Calculated properties

| crystal | system | functional | remark | result | observed |
|---|---|---|---|---|---|
| TiSi2-type TiGe2(001) | 6.5 Å thick film | DFT (LDA) | doubtful: it includes the strain energy of another functional's geometry | specific surface energy 1.94 J/m² | - |
| ZnSe(110) | 4.0 Å thick film | DFT-PBEsol | - | CBM depth below vacuum 3.36 eV | electron affinity 4.12 eV ((110) face, photoemission ionisation energy minus band gap) |